1. W3Mn2 in P4/mmm, No. 123: DFT-r2SCAN ΔHf 0.24 eV atom⁻¹
2. Cd4BeSe5 in I-4, No. 82: r2SCAN+rVV10 calculated electronic band gap 1.48 eV
3. Sc2Pt3Al5 in Cmc2_1, No. 36: DFT-r2SCAN ξ0 (clean limit, r2SCAN) 1152 nm, London magnetic penetration depth of the defect-free crystal from r2SCAN 65 nm, electron–phonon coupling constant times mean square phonon energy 177 meV², ω_log (r2SCAN) 13.4 meV
4. Ta2Sb4O11 in P-1, No. 2: Meep, on r2SCAN with the gap of HSE06 zone efficiency of a planar lens at 532 nm 46.6 %
5. SrPbO2 in P2_1/m, No. 11: DFT-r2SCAN cell volume per atom 20.6 Å³/atom
6. dicalcium aluminate in Ima2, No. 46: DD-RSH-CAM calculated difference between the lowest direct and fundamental band gaps (E_dir − Eg) in DD-RSH-CAM 0.00 eV
7. Pd2Cu5Ga(001) slab in P4/mmm, No. 123: DFT-r2SCAN E_surf 1.49 J m-2
8. InGa3N4 in P-43m, (331) surface: DFT-r2SCAN (remark: may be polar) E_surf 2.15 J m-2
9. MoBe in Pm-3m, No. 221: G₀W₀@r2SCAN G0W0 electron lifetime at 2 eV 2.4 fs, inelastic mean free path of electrons at 2 eV from one-shot GW 2.0 nm, inelastic mean free path of electrons at 5 eV from one-shot GW 0.8 nm, τh at 2 eV (G₀W₀) 4.6 fs, hole IMFP at 2 eV (G0W0) 2.4 nm
10. Hf2AsTe2 in R-3m, No. 166: r2SCAN+rVV10 modulus of rigidity (G) 28 GPa, Young's modulus (Y) 70 GPa
11. chalcopyrite ZnSiP2 in I-42d: TASK calculated electronic band gap 1.98 eV; vs experiment: band gap 2.1 eV (chalcopyrite)
12. Ti5GaSb3 in P6_3/mcm, No. 193: the bands' velocities (r2SCAN, with PBEsol's spin-orbit correction) ħω_p (r²SCAN) 1.84 eV
13. beta-gadolinium molybdate in P-42_1m, No. 113: DFT-r2SCAN (remark: the magnetic order is undecided) max. atomic moment 6.86 μB, saturation magnetization 0.00 T, energy advantage of parallel spin alignment over the best alternative arrangement 0.0 meV per magnetic atom
14. aluminum antimonide: derived from first-order quasi-harmonic phonons in HSE06 (with r2SCAN's k-mesh correction) mean linear CTE mismatch with 17 × 10⁻⁶/K at 300 K (HSE06) 12.77 ppm/K
15. ordered Mg0.25Zn0.75O in Pmn2_1, No. 31, temperature: 300: DFT-r2SCAN lattice contribution to the c-axis thermal conductivity at 300 K from Boltzmann transport theory at the r2SCAN level 30.55 W m⁻¹ K⁻¹
16. alpha″-Fe8N: DFT-r2SCAN calculated electronic band gap 0.00 eV
17. indium monosulfide in P3m1, No. 156: vdW-DF-cx cell volume per atom 29.9 Å³/atom; vs experiment: InS (Pnnm): volume 23.29 Å³/atom (diffraction)
18. W2Mn3Si in P63/mmc: r2SCAN, from the optical spectrum free-carrier plasma frequency ωp 1.97 eV
19. BaCdSbF in P4/nmm, No. 129: HSEsol cell volume per atom 25.1 Å³/atom; vs experiment: volume 25.53 Å³/atom (200 K, diffraction)
20. Sc2CoP in Amm2: DFT-r2SCAN incompressibility 106 GPa
21. Na2SiS3 in Cmc21, (100) surface: r2SCAN+rVV10 E_surf 0.29 J m-2
22. Sm2CdSb4(113) slab in P-4m2, No. 115: DFT-r2SCAN E_surf 0.70 J m-2
23. CdZn2Se3 in Cc, No. 9: DFT-HSE06 calculated electronic band gap 2.07 eV
24. Ba8Gd4Cu12O27 in C2/m: r2SCAN+U incompressibility 112 GPa
25. terbium orthophosphate in I4_1/amd, No. 141: DFT-r2SCAN lattice thermal conductivity along the a axis at 300 K from the Boltzmann transport equation with r2SCAN 14.15 W m⁻¹ K⁻¹, BTE-calculated b-direction phonon thermal conductivity κph at 300 K in r2SCAN 14.15 W m⁻¹ K⁻¹, lattice contribution to the c-axis thermal conductivity at 300 K from Boltzmann transport theory at the r2SCAN level 19.13 W m⁻¹ K⁻¹, Λ50 at 300 K (phonon BTE, r2SCAN) 73.1 nm, Tr(κL)/3 of the isotopically pure material at 300 K (BTE, r2SCAN functional) 15.83 W m⁻¹ K⁻¹, r2SCAN BTE 4ph share of heat-carrying phonon scattering at T = 300 K 5.0 %
26. CuHg2InS4 in I-42m, No. 121: DFT-HSE06 calculated direct gap Eg^dir 0.67 eV
27. rock-salt nickel(II) oxide, temperature: 300: Boltzmann equation in r2SCAN+U (remark: without scattering by spins) orientation-averaged phonon thermal conductivity at T = 300 K from r²SCAN+U Boltzmann transport calculations 42.02 W m⁻¹ K⁻¹, r2SCAN+U phonon thermal conductivity at 300 K in the direction of poorest heat conduction 42 W m⁻¹ K⁻¹, ratio of κph along the most conductive direction to that along the least conductive (300 K, Boltzmann equation, r²SCAN+U) 1.00; vs experiment: thermal conductivity 20 W/(m K) (ceramic, 300 K, 11.5% porosity)
28. HfAg(001) slab in P4/nmm, No. 129: DFT-r2SCAN E_surf 1.29 J m-2
29. Ga3AsTe2Se(201) slab in Cm, No. 8: r2SCAN+rVV10 E_surf 0.59 J m-2
30. Hf5Si3N in P63/mcm: r2SCAN, from the Fermi surface mean free-carrier plasma frequency ωpl 2.80 eV
31. cadmium orthosilicate in Imma, No. 74: DFT-r2SCAN magnetic moment per atom 0.00 Bohr magnetons per atom
32. ScHf3(111) slab in Cmcm, No. 63: DFT-r2SCAN E_surf 1.96 J m-2